DFT results

At the bond-order (force field) level, zinc-blende GaAs [F-43m] shows an atomic volume of 22.7 Å^3/atom. As measured, it has a volume of 22.59 Å³/atom (diffraction). At the DFT (PBE) level, tetragonal GeBiSbS4 [I-4m2, No. 119] shows an atomic volume of 24.2 Å^3/atom. At the DFT (PBEsol) level, trigonal strontium manganese arsenide SrMn2As2 [P-3m1, No. 164] (spins alternating (11-20) planes) shows an atomic volume of 21.4 Å^3/atom. At the DFT (PBEsol) level, InGaN2 [Cm] (-1.5% uniaxial strain along [010]) shows an atomic volume of 13.3 Å^3/atom. According to PET-OMAD-S (machine-learned potential), orthorhombic AlInAsSb [Pmm2, No. 25] has an atomic volume of 28.4 Å^3/atom. According to PBE+D3, tetragonal BaAl4 intermetallic [I4/mmm, No. 139] (+1.5% biaxial strain in the (001) plane) has an atomic volume of 23.7 Å^3/atom. According to RPBE, 4H-carborundum [P63mc, No. 186] has an atomic volume of 10.7 Å^3/atom. Measurements on SiC (R3m) find a volume of 10.33 Å³/atom (diffraction). At the MACE-MPA-0 (machine-learned potential) level, orthorhombic iron nickel boride FeNiB2 [Pmc21, No. 26] shows an atomic volume of 7.9 Å^3/atom.